D023 Al₃Hf, under 2.5 GPa; r²SCAN; unit cell dimension a 3.947 angstrom; lattice constant c 16.93 angstrom; density 6.536 g/cm³; average nearest-neighbour interatomic distance 2.792 angstrom; shortest Hf nearest-neighbour distance 2.792 angstrom; d_max from Hf to its first coordination shell 2.961 angstrom; vs measured: Al3Hf (I4/mmm) at ambient pressure: a = 3.99, c = 17.15 Å (X-ray diffraction), density 6.31 g/cm³ (X-ray)
orthorhombic tridymite (SiO₂) [C222₁, orthorhombic], uniaxial strain ε = -1.5% along [010]; GGA-PBE; unit cell dimension a 5.049 angstrom; b 8.789 angstrom; lattice constant c 8.432 angstrom; density 2.133 g/cm³; average nearest-neighbour interatomic distance 1.620 angstrom; shortest Si nearest-neighbour distance 1.615 angstrom; vs measured: SiO2 (C2221): a = 5.034, b = 8.755, c = 8.212 Å (diffraction, on the paper's own axes); unstrained SiO2 (α-tridymite, C2221): density 2.26 g/cm³ (natural mineral)
Bi₂Te₃, 2D form; GGA-PBEsol; unit cell dimension a 4.346 angstrom; average nearest-neighbour interatomic distance 3.079 angstrom; distance between the outermost atomic planes 7.499 angstrom
Ag₄ScMg₃ [Im3̄m, cubic]; GGA-PBE; unit cell dimension a 6.740 angstrom; density 5.959 g/cm³; average nearest-neighbour interatomic distance 2.918 angstrom
CaSrO₂ [R3̄m, rhombohedral], under 4 GPa; GGA-PBE; unit cell dimension a 3.497 angstrom; lattice constant c 17.18 angstrom; density 4.372 g/cm³; average nearest-neighbour interatomic distance 2.452 angstrom; shortest Sr nearest-neighbour distance 2.524 angstrom; d_max from Sr to its first coordination shell 2.524 angstrom
HfZr2TiO8 [I-42m], -1% biaxial strain in the (110) plane; GGA-PBEsol; unit cell dimension a 5.025 angstrom; lattice constant c 10.26 angstrom; density 6.882 g/cm³; average nearest-neighbour interatomic distance 1.974 angstrom; shortest Hf nearest-neighbour distance 2.152 angstrom; d_max from Hf to its first coordination shell 2.200 angstrom
alpha-Si₃N₄, uniaxial strain ε = -1% along [11̄00]; GGA-PBEsol; unit cell dimension a 7.719 angstrom; lattice constant c 5.645 angstrom; density 3.178 g/cm³; average nearest-neighbour interatomic distance 1.729 angstrom; shortest Si nearest-neighbour distance 1.722 angstrom; d_max from Si to its first coordination shell 1.752 angstrom; vs measured: unstrained Si3N4 (α hexagonal, P31c): density 3.18 g/cm³ (theoretical density); unstrained Si3N4 (α, P31c): a = 7.753, c = 5.618 Å (X-ray diffraction)
InScO₃ [R32, rhombohedral], uniaxial strain ε = +0.5% along [11̄00]; GGA-PBEsol; unit cell dimension a 5.417 angstrom; lattice constant c 14.43 angstrom; density 5.665 g/cm³; average nearest-neighbour interatomic distance 2.092 angstrom; shortest Sc nearest-neighbour distance 2.065 angstrom; d_max from Sc to its first coordination shell 2.188 angstrom